{"formula": "Li2BaMg(PO4)2", "sg": "P-3", "xc": "hybrid DFT (HSE06)", "calculated least direct gap [eV]": 7.97, "calculated band gap with spin-orbit coupling [eV]": 7.88}
{"formula": "cubic In2Mn2O7", "sg": "Fd-3m", "xc": "hybrid DFT (HSE06)", "calculated least direct gap [eV]": 3.16, "calculated band gap with spin-orbit coupling [eV]": 2.66}
{"formula": "rhombohedral Mg3TeO6", "sg": "R-3", "xc": "hybrid DFT (HSE06)", "calculated least direct gap [eV]": 5.40, "calculated band gap with spin-orbit coupling [eV]": 5.16}
{"formula": "CaGa6Te10", "sg": "C2", "xc": "r2SCAN+rVV10", "calculated least direct gap [eV]": 1.41}
{"formula": "orthorhombic Y3O4Cl", "sg": "Cmcm", "xc": "hybrid DFT (HSE06)", "calculated least direct gap [eV]": 5.70, "calculated band gap with spin-orbit coupling [eV]": 5.70}
{"formula": "hexagonal LiBC", "sg": "P63/mmc", "xc": "hybrid DFT (HSE06)", "calculated least direct gap [eV]": 1.95, "density [g/cm³]": 2.19, "energy above competing phases [meV/atom]": -96}
{"formula": "rhombohedral ScHo3O6", "sg": "R-3", "xc": "hybrid DFT (HSE06)", "remark": "4f levels left out", "calculated least direct gap [eV]": 6.09, "calculated band gap with spin-orbit coupling [eV]": 6.06}
{"formula": "monoclinic BiAlB2O6", "sg": "C2", "xc": "HSEsol", "calculated least direct gap [eV]": 5.99, "density [g/cm³]": 4.28, "energy above competing phases [meV/atom]": 52}
{"formula": "trigonal Mg3Se2S", "sg": "P-3m1", "xc": "HSEsol", "calculated least direct gap [eV]": 3.71, "density [g/cm³]": 3.82, "energy above competing phases [meV/atom]": 11}
{"formula": "SiO2", "sg": "I-42d", "observed": "SiO2 (P42/mnm): optical gap 8.75 eV (single crystal, 290 K, optical absorption threshold)", "xc": "DFT (r2SCAN)", "calculated least direct gap [eV]": 6.55}
{"formula": "tetragonal PbBa3Cl4F4", "sg": "P4mm", "xc": "hybrid DFT (HSE06)", "calculated least direct gap [eV]": 5.60}
{"formula": "monoclinic ZnCu2GeTe2S2", "sg": "C2", "xc": "hybrid DFT (HSE06)", "calculated least direct gap [eV]": 1.06}
{"formula": "tetragonal ZnBaSbF", "sg": "P4/nmm", "xc": "hybrid DFT (HSE06)", "calculated least direct gap [eV]": 0.13}
{"formula": "orthorhombic V2MgO5", "sg": "Cmcm", "xc": "hybrid DFT (HSE06)", "calculated least direct gap [eV]": 3.86}
{"formula": "rock-salt ZnS", "sg": "Fm-3m", "observed": "ZnS (zinc blende, F-43m): band gap 3.7 eV", "xc": "hybrid DFT (HSE06)", "calculated least direct gap [eV]": 3.45}
{"formula": "orthorhombic Ca2PF", "sg": "Pnma", "xc": "hybrid DFT (HSE06)", "calculated least direct gap [eV]": 1.68, "density [g/cm³]": 2.58}
{"formula": "monoclinic SnSe2O6", "sg": "P21/c", "xc": "hybrid DFT (HSE06)", "calculated least direct gap [eV]": 5.38, "calculated band gap with spin-orbit coupling [eV]": 5.30}
{"formula": "orthorhombic CaSr2As2", "sg": "Ibam", "xc": "hybrid DFT (HSE06)", "calculated least direct gap [eV]": 1.92}
{"formula": "CuPt-ordered Ga2AsP", "sg": "R3m", "observed": "GaP0.5As0.5 (alloy, F-43m): smallest direct gap 2.04 eV (polycrystal, 1e+17 carriers per cm³, 300 K, electroreflectance)", "xc": "hybrid DFT (HSE06)", "calculated least direct gap [eV]": 1.81, "density [g/cm³]": 4.71, "energy above competing phases [meV/atom]": 11}
{"formula": "double perovskite TaAlSr2O6", "sg": "Fm-3m", "xc": "hybrid DFT (HSE06)", "calculated least direct gap [eV]": 5.28, "calculated band gap with spin-orbit coupling [eV]": 5.18, "density [g/cm³]": 6.76, "energy above competing phases [meV/atom]": -38}
{"formula": "monoclinic Mn3OF5", "sg": "C2/m", "xc": "hybrid DFT (HSE06)", "calculated least direct gap [eV]": 2.73}
{"formula": "tetragonal Cu3AsS4", "observed": "band gap 1.2 eV", "xc": "hybrid DFT (HSE06)", "calculated least direct gap [eV]": 0.88, "calculated band gap with spin-orbit coupling [eV]": 0.71}
{"formula": "orthorhombic LiSbO3", "sg": "Pnna", "xc": "hybrid DFT (HSE06)", "calculated least direct gap [eV]": 4.38, "calculated band gap with spin-orbit coupling [eV]": 4.39, "density [g/cm³]": 5.43, "energy above competing phases [meV/atom]": -56}
{"formula": "monoclinic BaMo2O12As2", "sg": "P21/c", "xc": "hybrid DFT (HSE06)", "calculated least direct gap [eV]": 4.51, "calculated band gap with spin-orbit coupling [eV]": 4.42}
{"formula": "tetragonal TlKCl4", "sg": "I41/a", "xc": "hybrid DFT (HSE06)", "calculated least direct gap [eV]": 3.65, "calculated band gap with spin-orbit coupling [eV]": 3.64}
{"formula": "orthorhombic MgGeN2", "sg": "Pna21", "observed": "MgGeN2 (Pna21): band gap 4.28 eV (film, optical transmittance)", "xc": "hybrid DFT (HSE06)", "calculated least direct gap [eV]": 4.14}
{"formula": "tetragonal CuLaOTe", "sg": "P4/nmm", "observed": "band gap 2.4 eV (powder, optical measurement)", "xc": "hybrid DFT (HSE06)", "calculated least direct gap [eV]": 2.17}
{"formula": "tetragonal CdCuAgSiTe4", "sg": "I-4", "xc": "hybrid DFT (HSE06)", "calculated least direct gap [eV]": 1.16}
{"formula": "orthorhombic VAgCaO4", "sg": "Pnma", "xc": "hybrid DFT (HSE06)", "calculated least direct gap [eV]": 3.94}
{"formula": "Ca3SbN", "sg": "P63/mmc", "xc": "hybrid DFT (HSE06)", "calculated least direct gap [eV]": 1.69}
{"formula": "La4Ti3O12", "sg": "R-3", "observed": "band gap 3.95 eV (powder, diffuse reflectance onset)", "xc": "hybrid DFT (HSE06)", "calculated least direct gap [eV]": 4.56}
{"formula": "orthorhombic Sn2CaO3", "sg": "Pnma", "xc": "hybrid DFT (HSE06)", "calculated least direct gap [eV]": 2.35}